Calculated properties

Q: What does HSE03 give for the (100) surface plane of NiAuSn₂ (No. 59) (7.7 Å film)?
A: The computed VBM–CBM gap is 0.00 eV.

Task: estimate the DFT (PBEsol) result for the (100) surface plane of BaMnFeP₂ (No. 119) (5.7 Å film).
Answer: computed VBM–CBM gap 0.00 eV

Q: What does rVV10 give for the (100) surface of Sc2SnO2 (I4/mmm) (3.6 Å film)?
A: The computed VBM–CBM gap is 0.00 eV.

Q: What does hybrid DFT (HSE06) give for W₂SiN (No. 3)?
A: The computed VBM–CBM gap is 0.00 eV.

Task: estimate the HISS result for HfRuCoAl (No. 216).
Answer: computed VBM–CBM gap 0.84 eV

Task: estimate the AM05 result for Mg₄Ag₂InGaS₈ (No. 38).
Answer: computed VBM–CBM gap 1.92 eV

Task: estimate the hybrid DFT (HSE06) result for the (010) surface plane of NbW₄Mo (No. 38) (7.9 Å film).
Answer: computed VBM–CBM gap 0.00 eV

Task: estimate the hybrid DFT (HSE06) result for Ga₄Al₃In₃P₄Sb₆ (No. 8).
Answer: computed VBM–CBM gap 0.61 eV

Task: estimate the GW (G₀W₀@PBEsol) result for YScTaNbO₈ (No. 3).
Answer: computed VBM–CBM gap 5.48 eV

Q: What does DFT (PBEsol) give for Cs₄Pb₂Cl₄I₃Br (No. 38)?
A: The computed VBM–CBM gap is 2.29 eV.

Task: estimate the DFT (LDA) result for the (110) surface plane of Y₂SbTe (No. 123) (18.3 Å film).
Answer: computed VBM–CBM gap 0.00 eV

Task: estimate the HISS result for YSiTe₃ (No. 162).
Answer: computed VBM–CBM gap 1.78 eV

Task: estimate the DFT (r2SCAN) result for the (110) surface plane of Co₂NiGa₃ (No. 123) (5.9 Å film).
Answer: computed VBM–CBM gap 0.00 eV

Q: What does HSE12s give for the (100) surface of BaCa (P4/nmm) (7.0 Å film)?
A: The computed VBM–CBM gap is 0.00 eV.

Q: What does hybrid DFT (HSE06) give for the (11-20) surface of Co2PdNi (P-6m2) (3.8 Å film)?
A: The computed VBM–CBM gap is 0.00 eV.

Task: estimate the hybrid DFT (HSE06) result for the (100) surface plane of Tl₂HgGeTe₄ (No. 121) (12.5 Å film).
Answer: computed VBM–CBM gap 1.09 eV

Q: What does hybrid DFT (HSE06) give for the (100) surface plane of NaLiSeO₄ (No. 82) (10.5 Å film)?
A: The computed VBM–CBM gap is 5.91 eV.

Task: estimate the hybrid DFT (HSE06) result for the (100) surface of SrZn3 (C2/m) (10.6 Å film).
Answer: computed VBM–CBM gap 0.00 eV

Q: What does WC give for the (10-10) surface plane of NbAu₂ (No. 191) (12.0 Å film)?
A: The computed VBM–CBM gap is 0.00 eV.

Q: What does DFT (PBEsol) give for the (100) surface of Yb3Co (Pnma) (3.6 Å film)?
A: The computed VBM–CBM gap is 0.00 eV.

Task: estimate the DFT (r2SCAN) result for a film with its surfaces parallel to the (010) planes of Co₂Ni₃As₂ (about 11 Å thick (on the ordered crystal's own axes), with Fe for the outermost Co).
Answer: computed VBM–CBM gap 0.00 eV

Q: What does DFT (LDA) give for the (100) surface plane of Sc₃SeS₂ (No. 71) (3.7 Å film)?
A: The computed VBM–CBM gap is 0.00 eV.

Q: What does HSE06@PBE give for the (110) surface plane of Ba₂MgSO₆ (No. 225) (5.5 Å film)?
A: The computed VBM–CBM gap is 3.15 eV.

Task: estimate the hybrid DFT (HSE06) result for the (010) surface of Pt3S2Se2Te2 (Cm) (5.8 Å film).
Answer: computed VBM–CBM gap 0.00 eV

Task: estimate the HISS result for La₄HfAs₅ (No. 79).
Answer: computed VBM–CBM gap 0.00 eV

Task: estimate the hybrid DFT (HSE06) result for Ca₃Zn₅Ru₂O₁₂ (No. 155).
Answer: computed VBM–CBM gap 1.69 eV

Q: What does hybrid DFT (HSE06) give for CuAg (Pmma)?
A: The computed VBM–CBM gap is 0.00 eV.

Task: estimate the DD-RSH-CAM result for Lu2NbVO8 (I-4m2).
Answer: computed VBM–CBM gap 6.55 eV

Q: What does hybrid DFT (HSE06) give for the (111) surface plane of UGe₃ (No. 221) (4.8 Å film)?
A: The computed VBM–CBM gap is 0.00 eV.
Experimentally, bulk UGe3 (Pm-3m) has a band gap of 0 eV (a metal, no gap).

Task: estimate the hybrid DFT (HSE06) result for Ni₆In₂SnSb (No. 187).
Answer: computed VBM–CBM gap 0.00 eV

Task: estimate the hybrid DFT (HSE06) result for palmierite-type Ba₃Nb₂O₈.
Answer: computed VBM–CBM gap 6.17 eV

Task: estimate the hybrid DFT (HSE06) result for LiSnBr₃ (No. 161).
Answer: computed VBM–CBM gap 3.47 eV